* mixed-valence perovskite AuBr3Cs: HSE06 calculated lowest direct bandgap 0.79 eV; vs experiment: band gap 1.6 eV (optical measurement)
* Cl4Rb4SeSn (P21/m): r2SCAN+rVV10 magnetic moment 0.0 Bohr magnetons per atom
* K2PdSe2 (Immm): HSE06 calculated band gap E_g 1.7 eV
* I7NbTa2 (Immm), no spin: r2SCAN+rVV10 ΔE_f -0.6 eV per atom
* Tl2CuCoCl6 (Cmc21): r2SCAN+U+rVV10 magnetic moment 0.2 Bohr magnetons per atom
* Ba3Cl2Lu2O5 (I4/mmm): HSE06 calculated lowest direct bandgap 5.18 eV, mass density 6.42 g/cm³, energy relative to competing phases -19 meV per atom
* GeI6K2 (P4/mnc): HSE06 calculated lowest direct bandgap 0.93 eV
* CrO4Sb (I41md): r2SCAN+U max. AM spin splitting 0.40 eV, avg. altermagnetic splitting ΔE_avg 0.073 eV, energy gain of the most stable altermagnetic configuration over the lowest non-altermagnetic one 4.0 meV per magnetic atom